Calculated properties

## hexagonal ScAuGe (P6$_{3}$mc)
GGA-PBEsol results
remark: doubtful
ρ(300 K): 53.6 micro-ohm cm
lab value: resistivity 60 μΩ cm (polycrystal, 300 K)

## B2 RuAl (Pm$\bar{3}$m), (111) biaxial strain, ε = -2.25%
GGA-PBEsol results
ρ(300 K): 6.3 micro-ohm cm
lab value: unstrained RuAl (Pm-3m): resistivity 14.3 μΩ cm (polycrystal, 300 K, van der Pauw)